Compound	Space group	System	Theory	Remark	Result	experimental value
ordered HfGe0.5Si0.5S	P-4m2, no. 115	-	PBEsol	-	volume 17 Å³/atom	-
rhombohedral KNbO3	R3m	at 4 GPa	PW91	-	volume 13 Å³/atom	KNbO3 (P4mm) at ambient pressure: volume 12.98 Å³/atom (diffraction)
ordered Hf0.5Zr0.5Si	Pmc2_1, no. 26	-0.8% biaxial strain in the (010) plane	SevenNet-l3i5 (machine-learned potential)	-	volume 17 Å³/atom	-
HfW2Mo3N6	P-3m1, no. 164	-	r2SCAN	-	density of states within about 0.4 eV of the Fermi level 0.374 states/eV per atom	-
Zr2N2O	I4/mmm, no. 139	-	HSE06	-	theoretical band gap 2.7 eV	-
ordered Si0.5Ge2.5P4	Pm, no. 6	-	PET-OMAD-S (machine-learned potential)	without LO-TO splitting	top optical phonon 504 cm-1	-
CuFeCl4	-	2D sheet, -0.5% biaxial strain in its plane	PBEsol	-	work function 6.1 eV	-
MgSnS2	P4/nmm, no. 129	at 6 GPa	HSE06@PBE	-	theoretical smallest direct gap 1.754 eV	-